Simulation summary

| Crystal | Space group | experiment | Method | Result |
|---|---|---|---|---|
| Be₂SnSiP₄ | I4̄, #82 | - | HSE06 + spin-orbit coupling | Seebeck coefficient S of the undoped material at 900 K 82 μV K⁻¹ |
| Ba₂CdAs₂ | Cmc2₁, #36 | volume 32.18 Å³/atom (150 K, diffraction) | r2SCAN+rVV10 | average volume per atom 32 Å^3/atom |
| LaYSe₃ | Pnma, #62 | - | r2SCAN+rVV10 | root-mean-square displacement of La along one axis at 298 K 0.084 Å; root-mean-square displacement of Y along one axis at 298 K 0.090 Å; root-mean-square displacement of Se along one axis at 298 K 0.089 Å |
| beta-YF₃ | - | - | DFT (r2SCAN) | rms deviation of fluorine atoms from their equilibrium positions along one axis at 0 K 5.9 pm; rms deviation of fluorine atoms from their equilibrium positions along one axis at room temperature 8.9 pm; rms deviation of yttrium atoms from their equilibrium positions along one axis at 0 K 3.4 pm; rms deviation of yttrium atoms from their equilibrium positions along one axis at room temperature 6.5 pm |